Computed values

At the r2SCAN level, LaCu3As2 in P-3m1 shows a ΔHf of -0.62 eV per atom.
According to PET-OMat-S (machine-learned potential), Zn₂Fe₃Ge in R3̄m, #166 has a ΔHf of 0.08 eV per atom.
According to SOGGA, CoAg6Al in P4/mmm has a density of states within about 0.4 eV of the Fermi energy of 0.597 states/eV per atom and a maximum local spin moment of 1.695 μ_B.
At the HLE17 level, SrNiCuAu in Pm, #6 (+1% biaxial strain in the (100) plane, other dimensions held) shows a density of states within about 0.2 eV of the Fermi energy of 0.422 states/eV per atom.
At the PET-OMat-S+D3(BJ) (machine-learned potential) level, MgGeN₂ in R3̄m, #166 (-0.5% uniaxial strain along [1-100]) shows a volume per atom of 9.4 A^3/atom.
According to PBEsol+DMFT, SrCu₃O₄ in Cmmm, #65 has a maximum long-time d-shell magnetic moment in the paramagnetic phase of 0.468 μ_B, a maximum instantaneous local moment of a d shell of 0.910 μ_B and a QP mass enhancement of 3.399.
According to LDA, CdHgSTe in P3m1 has a volume per atom of 29.0 A^3/atom.
According to MACE-MPA-0 (machine-learned potential), HfZrO₂Se₂ in Pmm2, #25 has a ΔHf of -2.18 eV per atom.
According to r2SCAN, zircon ScVO₄ (+1% biaxial strain in the (001) plane) has a volume per atom of 12.0 A^3/atom. When unstrained ScVO4 (I41/amd) is measured, the volume is 11.72 Å³/atom (diffraction).
According to SevenNet-l3i5 (machine-learned potential), MgCd₂Sn₂Te₅ in R3̄m, #166 has a second-order elastic constant C44 of 12.76 GPa, an isotropic Poisson ratio (VRH) of 0.347, a longitudinal wave speed cL in a polycrystal of 3.159 km s⁻¹, a polycrystalline transverse sound velocity of 1.527 km s⁻¹ and a θD^el of 164.3 K.
At the r2SCAN level, TiTa₂CoAl₈ in Pmm2, #25 shows a ΔHf of -0.30 eV per atom.
At the rev-vdW-DF2 level, Ga₂SSeTe in Pm, #6 shows a ΔHf of -0.45 eV per atom.
At the LDA level, In6PSb5 in Pmmm shows a density of states within about 0.4 eV of the Fermi energy of 0.547 states/eV per atom.
At the r2SCAN level, FeMg₆Ge₂ in P6̄2m, #189 (-1.5% biaxial strain in the (11-20) plane) (remark: doubtful: the cells may be in different spin or electronic states, so their differences needn't come from the stated change) shows a total energy per atom referenced to zero strain of 2.175 meV per atom.
According to r2SCAN, ScRhIn₅ in P4/mmm, #123 (+1% uniaxial strain along [100], other dimensions held) has a density of states within about 0.2 eV of the Fermi energy of 0.306 states/eV per atom, a total energy per atom referenced to zero strain of 0.908 meV per atom and a uniaxial stress σ (positive in tension) of 1.400 GPa.
According to HSE06, Be₄Zn₂Se₅Te in P3m1, #156 (-0.5% biaxial strain in the (0001) plane) has a volume per atom of 19.7 A^3/atom.
According to PET-OMat-S (machine-learned potential), CaFeCoC2 in I-4m2 has a second-order elastic constant C44 of 30.92 GPa, an isotropic Poisson ratio (VRH) of 0.282, a longitudinal wave speed cL in a polycrystal of 6.670 km s⁻¹, a polycrystalline transverse sound velocity of 3.673 km s⁻¹ and a θD^el of 537.3 K.
At the r2SCAN level, YRu₃Si₂ in P6/mmm, #191 (-1% biaxial strain in the (10-10) plane) (remark: doubtful) shows a density of states within about 0.2 eV of the Fermi energy of 0.832 states/eV per atom.
At the HSE06 level, MgSn₃PbSe₅ in Cm, #8 (+0.5% uniaxial strain along [001]) shows a calculated direct gap Eg,dir of 0.817 eV.
According to optB88-vdW, Na₂ScTiO₄ in P2/m, #10 (on the lattice of Na2ScCrO4) has a density of states within about 0.2 eV of the Fermi energy of 0.380 states/eV per atom, a degree of spin polarisation around EF of 71.95 % and a maximum local spin moment of 0.695 μ_B.
According to r2SCAN, 15R-ZnS in R3m, #160 has a volume per atom of 19.6 A^3/atom. Experiment gives it a volume of 19.85 Å³/atom (15-layer polytype, diffraction).
At the PBEsol level, Mg₄Au₃In in P4/mmm, #123 shows a ΔHf of -0.46 eV per atom.
At the PBEsol level, TaSi2 in Cmcm shows a bulk modulus B0 of 171 GPa. Measurements on TaSi2 (P6422) find a bulk modulus of 192.5 GPa (295 K, resonant ultrasound spectroscopy).
At the r2SCAN level, 2H-YCuO₂ (-4.5% biaxial strain in the (0001) plane, other dimensions held) shows an effective mass of electrons of 0.77 mₑ.